Crystal; Space group; System; Theory; Remark; Result; expt.
tetragonal AgLa2Zn; P4/mmm, no. 123; -; BLYP; -; calculated Eg 0.0 eV; -
trigonal Ga2InN3; P-3m1, no. 164; +2% uniaxial strain along [11-20], other dimensions held; PBE; -; "strain energy Es 4.331 meV per atom; tension-positive uniaxial stress 6.443 GPa"; -
alpha-germanium telluride; -; -2.4% biaxial strain in the (0001) plane; r2SCAN; -; V/N 27 A^3/atom; unstrained GeTe (Fm-3m): volume 27.27 Å³/atom (diffraction)
rutile germania; -; -; rigid-ion Morse (force field); without LO-TO splitting; highest-frequency Γ mode without LO–TO splitting 975 cm-1; highest zone-centre phonon 870 cm⁻¹ (rutile, single crystal, B2g, Raman)
cubic barium aluminum niobate (Ba2AlNbO6); Fm-3m, no. 225; -; PBE; -; "mass per unit volume 6.246 g/cc; nearest-neighbor distance averaged over all atoms 2.170 Å; cell length a 8.050 Å; average nearest-neighbor distance at the 6-coordinate Al site 1.998 Å"; -
α-lead(II) oxide; P4/nmm, no. 129; -; rev-vdW-DF2; -; V/N 20 A^3/atom; volume 19.88 Å³/atom (300 K, diffraction)
tetragonal MgNbO6Ta; P4_2nm, no. 102; +2.25% biaxial strain in the (001) plane, other dimensions held; HSE06@PBE; -; calculated Eg 4.3 eV; -
rhombohedral aluminum phosphide (AlP); R-3m, no. 166; -; PBE; doubtful; direction-averaged optical dielectric constant 11.58; AlP (cubic, F-43m): electronic permittivity 7.6